Calculated properties

Hf3SeS5 (space group P31m); revPBE; effective mass of electrons: 0.55 m0
K2BiPb3 (space group R-3m); PET-OMat-S (machine-learned potential); V/N: 36.9 Å³/atom
(110)-oriented rock-salt NaCl surface, 16.1 Å thick; MS2; electron affinity: 1.61 eV; vs experiment: NaCl (Fm-3m): electron affinity 0.8 eV (published photoelectric threshold minus luminescence-excitation gap)
(100)-oriented ordered Hg0.2Mg0.8Te surface (space group I-4), 15.3 Å thick; r2SCAN meta-GGA; theoretical bandgap: 0.97 eV
ordered Mg0.25Zn0.75O (space group Pm); WC; formation energy: -1.84 eV per atom
ordered In0.5Ga0.5N (space group P-4m2), neutral point defect Ga_In, 32-atom supercell; DFT (PBE); theoretical widest band gap in the vicinity of the Fermi level: 0.234 eV; theoretical energy gap between occupied and unoccupied states: 0.234 eV; vs experiment: In0.5Ga0.5N (alloy, wurtzite, P63mc): band gap 1.75 eV (film, 295 K, optical absorption)
ordered Na0.75Li0.25H (space group Pm-3m); DFT (PBEsol); crystallographic density Dx: 1.332 g/cm^3; nearest-neighbor distance averaged over all atoms: 2.318 Å; a: 4.637 Å; average distance d_avg from Li to the 6 nearest atoms: 2.318 Å; average distance d_avg from Na to the 6 nearest atoms: 2.318 Å
molybdenum mononitride (space group P63/mmc); DFT (PBEsol); DOS within ~0.4 eV of EF: 0.426 states/eV per atom